r2SCAN meta-GGA predicts that orthorhombic CaGe$_{2}$Te$_{3}$ (space group Immm, #71) has a formation energy of -0.59 eV per atom.

r2SCAN meta-GGA gives LuLiSn2 (space group P4/nmm) a density of states within about 0.2 eV of the Fermi level of 0.489 states/eV per atom.

PET-OMat-S (machine-learned potential) predicts that tetragonal MgZrNi$_{2}$ (space group P4$_{2}$/mmc, #131) has a shear modulus (Hill average) of 37.21 GPa, a Young's modulus (Hill average) of 98.97 GPa, a highest zone-centre vibration of the computed cell of 287.0 cm⁻¹, an energy relative to the Fm-3m order of 63.30 meV/atom, a Poisson's ratio (Hill average) of 0.330 and a longitudinal speed of sound in a polycrystal of 4.856 km/s.

r2SCAN meta-GGA predicts that NaBa4Ta3O12 (space group Im-3m) (+3% shear strain between [110] and [001]) has an energy relative to the unstrained cell of 3.355 meV/atom and a shear stress of 2.524 GPa.

PBEsol+DMFT gives tetragonal Cu$_{4}$CoAl$_{5}$ (space group P4/mmm, #123) a largest lasting moment of a d shell in the paramagnet of 0.292 μB, a largest instantaneous moment of a d shell of 1.321 μB and a mass enhancement of the quasiparticles of 1.264.

MACE-MPA-0 (machine-learned potential) predicts that TiNb5Ga2C2 (space group Amm2) (remark: without LO-TO splitting) has a highest zone-center phonon of 486 cm⁻¹.

HLE17 predicts that CSe2 (space group Cmce) (at 1.5 GPa) has a calculated smallest direct gap of 2.114 eV.

r²SCAN+rVV10 predicts that B4N2PSb (space group Cm) has a mean distance from the B site to its first shell of neighbours of 1.508 Å.

GGA-PBEsol predicts that Mg2Sc6O (space group Fm-3m) (at 4.5 GPa) has a volume of 19.1 Å³ per atom.

GGA-PBEsol gives rhombohedral Sn$_{2}$Ge$_{5}$Te$_{7}$ (space group R$\bar{3}$m, #166) (+2% [0001] uniaxial strain, lateral dimensions fixed) an energy relative to the unstrained cell of 2.710 meV/atom and a uniaxial stress, positive in tension of 1.636 GPa.

r²SCAN+D3(BJ) predicts that monoclinic C$_{5}$H$_{8}$F$_{4}$N$_{2}$O (space group C2/c, #15) (+0.75% biaxial strain parallel to (001)) (remark: doubtful) has a hole mass (harmonic mean over directions) of 8.582 m_e.

r²SCAN+D3(BJ) predicts that rhombohedral ZrTeHI (space group R3m, #160) has a lattice constant a of 3.765 Å, a lattice constant c of 22.42 Å, a density of 6.276 g/cm³ and a mean distance to the nearest neighbour of 2.557 Å.

r2SCAN meta-GGA predicts that TaWN2 (space group Imm2) has a lattice constant a of 2.905 Å, a lattice constant b of 11.50 Å, a lattice constant c of 5.012 Å, a density of 15.59 g/cm³ and a mean distance to the nearest neighbour of 2.203 Å.

r2SCAN meta-GGA gives LuKO2 (space group R-3m) a density of 5.732 g/cm³, a mean distance to the nearest neighbour of 2.301 Å, a lattice constant a of 3.417 Å, a lattice constant c of 21.15 Å and a mean distance from the K site to its 2 nearest neighbours of 2.423 Å.

HSE06 hybrid DFT predicts that monoclinic Na$_{2}$ScTiO$_{4}$ (space group P2/m, #10) ((001) in-plane biaxial strain of +2.4%, no out-of-plane cell relaxation) has a magnetic moment of 0.12 μB per atom.

HSE06 hybrid DFT predicts that Ba2In2O5 (space group Ima2) (-1% biaxial strain in the (001) plane) has a calculated smallest direct gap of 2.254 eV. When Ba2In2O5 (Ima2) is measured, the optical gap is 2.94 eV (at an unstated temperature, by diffuse reflectance spectroscopy, on a polycrystal).

rev-vdW-DF2 predicts that trigonal Hf$_{4}$TaSe$_{5}$Te$_{5}$ (space group P3m1, #156) has a density of states within about 0.4 eV of the Fermi level of 0.337 states/eV per atom.

GGA-PBEsol gives tetragonal CrPt$_{2}$In (space group P4/mmm, #123) (+2.4% biaxial strain parallel to (001)) (remark: doubtful) an energy relative to the unstrained cell of 10.83 meV/atom.

HSE06 hybrid DFT predicts that rhombohedral IrCoNi$_{2}$Si$_{8}$ (space group R$\bar{3}$m, #166) (at a pressure of 6 GPa) has a volume of 12.9 Å³ per atom.

r2SCAN meta-GGA gives trigonal B$_{2}$Al$_{4}$N$_{5}$As (space group P3m1, #156) a density of states within about 0.4 eV of the Fermi level of 0.073 states/eV per atom.

HSE06 hybrid DFT predicts that orthorhombic HMnOI (space group Pmc2$_{1}$, #26) (-1% biaxial strain parallel to (010)) has a largest spin moment on one atom of 4.578 μB.

GGA-PBEsol predicts that orthorhombic iron vanadate (space group Cmmm, #65) (remark: doubtful) has a density of states within about 0.2 eV of the Fermi level of 0.700 states/eV per atom, a spin polarisation near the Fermi level of -67.19 % and a largest spin moment on one atom of 1.409 μB. As measured, FeVO4 (P-1) has an ordered moment of 4.51 μB (for Fe, the largest of three sites, along the ellipse's major axis, at 2 K, by neutron diffraction).

PET-OMAD-S (machine-learned potential) predicts that orthorhombic Pb$_{5}$STe$_{2}$Se$_{2}$ (space group Imm2, #44) (uniaxial [010] strain of +1%) has an energy relative to the unstrained cell of 1.052 meV/atom and a uniaxial stress, positive in tension of 1.105 GPa.

TPSSh gives orthorhombic ZnHg$_{2}$S$_{2}$Se (space group Cmc2$_{1}$, #36) (in the CdHg$_{2}$S$_{2}$Se lattice) a calculated smallest direct gap of 0.701 eV.